Calculated properties

Sc3RuC4 in Immm, (100)-oriented surface, 4.9 Å thick layer by r2SCAN+D3(BJ)-ATM -> work function 3.65 eV
r-TiAl2 by LDA -> lattice constant a 3.894 Å, lattice constant c 23.90 Å, density 3.733 g/cm³, mean distance to the nearest neighbour 2.687 Å, shortest distance between two atoms 2.678 Å [observed: a = 3.976, c = 24.36 Å (HfGa2 type), density 3.512 g/cm³ (X-ray density)]
ilmenite-type LiNbO3 in R-3, (0001)-oriented surface, 4.7 Å thick layer by PBE -> ionization potential 6.80 eV
cubic perovskite CsCdBr3 in Pm-3m by AM05 -> calculated band gap 0.52 eV [observed: CsCdBr3 (P63/mmc): optical gap 4.1 eV (experimental value quoted from earlier work)]
H2Al2SO3, neutral missing O atom (VO) (site 3 of 3) in a sheet, 32 atoms per supercell by r2SCAN (remark: doubtful) -> ionization potential 3.12 eV
PbGeSi4C4Sn2 in Cm by PBEsol -> mean distance from Ge to its 5 nearest neighbours 2.780 Å, mean distance from Pb to its 5 nearest neighbours 3.098 Å
ST12 Ge, (001)-oriented surface, hydrogen-terminated film, 7.1 Å thick by PBE -> ionization potential 5.19 eV
rutile HfO2 in P4_2/mnm, (100)-oriented surface, 12.0 Å thick layer by PBEsol -> ionization potential 7.70 eV
PbSb2O3S3 in Cm, Sn substituting for Sb, 1 in 6 by r2SCAN -> net spin moment of the cell 1 μB, largest spin moment on one atom 0.307 μB
CdSnTe3 in R3m, (11-20)-oriented surface, 8.8 Å thick layer by PBE+D3(BJ) (remark: doubtful: it includes the strain energy of another functional's geometry) -> surface energy 0.33 J/m2
YSc2AlN4 in Cmmm by PET-OMat-S (machine-learned potential) -> shear modulus (Hill average) 119.3 GPa, Young's modulus (Hill average) 294.9 GPa, highest zone-centre vibration of the computed cell 625.5 cm⁻¹, Poisson's ratio (Hill average) 0.236, longitudinal speed of sound in a polycrystal 8.576 km/s, transverse speed of sound in a polycrystal 5.042 km/s
In3Ga3Se4Te2 in Cm by revPBE+D3(BJ) (remark: doubtful: it includes the strain energy of another functional's geometry) -> formation energy -0.42 eV/atom
ordered Sb2Se1.5Te1.5 in C2/m by HSE06 (remark: doubtful: the step to a band edge, which was taken from another method's bands, may not hold here) -> calculated band gap 0.00 eV [observed: Sb2Se1.5Te1.5 (alloy): optical gap 0.09 eV (optical properties)]
Th2Ag in I4/mcm by PET-MAD-S 1.6 (machine-learned potential) -> lowest optical phonon at the zone centre (negative if imaginary) 56.58 cm⁻¹
AlH3 in R-3c, (11-20)-oriented surface, 4.5 Å thick layer by PBEsol+D3(BJ) (remark: doubtful: it includes the strain energy of another functional's geometry) -> surface energy 0.83 J/m2
trigonal Te in P3121, neutral Te vacancy, 27-atom cell, from the pure elements by PBEsol+D3 (remark: doubtful: it includes the strain energy of another functional's geometry) -> formation energy 1.30 eV [observed: Te (P3121): vacancy formation energy 0.8 eV (single crystal, approximate, from quenched-in acceptor concentration attributed to vacancies, quenching)]